Calculated properties

When ScBAs<sub>2</sub> (space group Cm, #8) is calculated with r²SCAN+D3(BJ)+SOC (remark: doubtful: it includes the strain energy of another functional's geometry), the formation energy is -0.52 eV/atom.
When Cu<sub>2</sub>Br<sub>3</sub> (copper bromide) (space group R-3c, #167) is calculated with DFT-PBEsol, the formation energy is -0.37 eV/atom.
When PdNiCu<sub>4</sub>Ga<sub>4</sub> intermetallic (space group P4mm, #99) is calculated with DFT-PBEsol, the formation energy is -0.16 eV/atom.
When YScGa<sub>2</sub>N<sub>4</sub> (yttrium scandium gallium nitride) (space group P4/mmm, #123) is calculated with DFT (LDA) (remark: doubtful: it includes the strain energy of another functional's geometry), the formation energy is -1.12 eV/atom.
When BaMgOS (space group R3m) is calculated with DFT-PBE, the formation energy is -2.01 eV/atom.
When Co<sub>2</sub>GeSi<sub>2</sub> (space group I4/mmm, #139) is calculated with DFT-PBEsol, the formation energy is -0.12 eV/atom.
We ran PET-OMat-S (machine-learned potential) on Li3TaTe4 (space group Pm-3m) and found that its formation energy is 0.31 eV/atom.
When CoCu2Sn (space group P4mm) is calculated with PET-OMat-S (machine-learned potential), the formation energy is 0.14 eV/atom.
When RbPbBr<sub>2</sub>I (space group P4/mmm, #123) is calculated with DFT-PBE, the formation energy is -1.25 eV/atom.
When ZrHfPtSe<sub>6</sub> (zirconium hafnium platinum selenide) (space group R3, #146) is calculated with PW91 (remark: doubtful: it includes the strain energy of another functional's geometry), the formation energy is -0.97 eV/atom.
When RbCd<sub>2</sub>AsSe (space group I-4m2, #119) is calculated with PET-OMAD-S+D3(BJ) (machine-learned potential), the formation energy is -0.33 eV/atom.
When full-Heusler TiCo<sub>2</sub>Sn is calculated with vdW-DF-C09, the formation energy is -0.39 eV/atom. Measurements on it find a formation enthalpy of -0.398 eV/atom (powder, 298 K, high-temperature direct synthesis calorimetry).
We ran MACE-MPA-0 (machine-learned potential) on KLi<sub>2</sub>AuO<sub>2</sub> (potassium lithium gold oxide) (space group P1, #1) and found that its formation energy is -1.29 eV/atom.
We ran DFT-PBEsol on CdZn<sub>3</sub>O<sub>4</sub> (cadmium zinc oxide) (space group Cm, #8) and found that its formation energy is -1.34 eV/atom.
We ran DFT-r2SCAN on WTiO<sub>4</sub> (tungsten titanium oxide) (space group Pnc2, #30) (remark: doubtful: it includes the strain energy of another functional's geometry) and found that its formation energy is -2.58 eV/atom.
We ran RPBE on lanthanum lutetium oxide (space group P-3m1, #164) (remark: doubtful: it includes the strain energy of another functional's geometry) and found that its formation energy is -3.25 eV/atom.